{"formula": "PbZrO₃ (lead zirconate)", "sg": "Pm3̄m, #221", "xc": "PBEsol", "calculated smallest direct gap [eV]": 2.378}
{"formula": "Y₆ScInN₈", "sg": "C2/m, #12", "case": "under uniaxial strain of +2.4% in the [001] direction", "xc": "PBEsol0", "calculated smallest direct gap [eV]": 2.251}
{"formula": "Pb₂ZrTiO₆ (PZT 50/50)", "sg": "Fm3̄m, #225", "xc": "HSE06", "calculated smallest direct gap [eV]": 3.990}
{"formula": "ordered MoSe₁.₅Te₀.₅", "sg": "P3m1, #156", "case": "(0001) in-plane biaxial strain of -3%", "lab value": "MoSe1.5Te0.5 (alloy, P63/mmc): optical gap = 1.42 eV (1 layer, photoluminescence peak)", "xc": "GW (G0W0 from PBE)", "remark": "doubtful", "calculated smallest direct gap [eV]": 1.139}
{"formula": "CuPt-ordered Ga2PAs", "sg": "R3m", "case": "+0.75% biaxial strain in the (0001) plane", "lab value": "GaP0.5As0.5 (alloy, F-43m): smallest direct gap = 2.04 eV (polycrystal, 1e+17 carriers per cm³, 300 K, electroreflectance)", "xc": "HSE06@PBE", "calculated smallest direct gap [eV]": 1.387}
{"formula": "ZrPtS2Se2", "case": "sheet, +0.8% biaxial strain in its plane", "xc": "HSE06@PBE", "calculated smallest direct gap [eV]": 1.839}
{"formula": "CdSSe₄", "sg": "Pmn2₁, #31", "case": "under uniaxial strain of -0.8% in the [100] direction", "xc": "LDA", "calculated smallest direct gap [eV]": 0.547}
{"formula": "GeBi₃SbTe₇", "sg": "P3m1, #156", "case": "(0001) in-plane biaxial strain of +1.2%", "xc": "HSE06@PBE", "calculated smallest direct gap [eV]": 0.708}
{"formula": "YGaO₃", "sg": "R3c, #161", "xc": "HSE06", "calculated smallest direct gap [eV]": 5.182}
{"formula": "HfSSe", "case": "freestanding sheet", "xc": "HSE06+SOC", "calculated smallest direct gap [eV]": 2.285}
{"formula": "Janus SnSSe", "sg": "P3m1, #156", "xc": "GW (G0W0 from PBE)", "calculated smallest direct gap [eV]": 1.815}
{"formula": "K₂SeBr₆ (potassium hexabromoselenate)", "sg": "Fm3̄m, #225", "case": "under uniaxial strain of -1% in the [110] direction", "xc": "PBEsol+D3(BJ)", "calculated smallest direct gap [eV]": 1.596}